Q: What does r²SCAN give for ScCo3B2 (P6/mmm) (under uniaxial strain of +3% in the [11-20] direction)?
A: The density of states within about 0.2 eV of the Fermi energy is 0.513 states/eV per atom, the strain energy per atom is 7.915 meV atom⁻¹ and the uniaxial tensile stress (negative in compression) is 8.364 GPa.

Q: What does PET-OMat-S+D3(BJ) (machine-learned potential) give for Hf3Se5Te (R3)?
A: The Voigt–Reuss–Hill shear modulus is 26.15 GPa, the VRH Young's modulus is 61.93 GPa, the C11 is 108.3 GPa, the C12 is 19.17 GPa, the C13 is 8.44 GPa and the C33 is 40.46 GPa.

Task: estimate the HSE06 result for MnCoZn4 (P4/mmm) (under uniaxial strain of -3% in the [100] direction).
Answer: magnetization M 0.96 Bohr magnetons per atom

Task: estimate the PBEsol+SOC result for Mg4RhAg (P4/mmm) (at 3 GPa).
Answer: density of states within about 0.2 eV of the Fermi energy 0.282 states/eV per atom

Q: What does LDA give for CrCo2GaC (P4/mmm)?
A: The magnetization M is 0.51 Bohr magnetons per atom.

Task: estimate the r2SCAN+SOC result for AgPt3Cu2Al2 (Fmmm).
Answer: volume 14.0 Å3/atom

Q: What does LDA give for Hf2C (R-3m)?
A: The density of states within about 0.2 eV of the Fermi energy is 0.509 states/eV per atom and the ⟨vF⟩ is 4.100 10⁵ m/s.

Q: What does MACE-MPA-0 (machine-learned potential) give for LaBiTiAlO6 (R3)?
A: The volume is 12.0 Å3/atom.

Task: estimate the HSE06 result for InSn7 (I-42m).
Answer: bulk elastic modulus 53 GPa

Task: estimate the r²SCAN result for C54 titanium disilicide (Fddd).
Answer: lowest zone-centre optic mode frequency (negative when imaginary) 197.1 1/cm

Q: What does HSE06 give for Hf3VN4 (P-6m2) (on the lattice of Hf3NbN4)?
A: The density of states within about 0.2 eV of the Fermi energy is 0.349 states/eV per atom.

Experiment gives Sr2ScRuO6 (P21/c) an ordered moment of 1.97 μB (for Ru, 3 K, neutron powder diffraction).
Q: What does HSE06 give for Sr2ScRuO6 (Fm-3m) (remark: not the ground state)?
A: The max. atomic spin moment ms is 1.826 Bohr magnetons.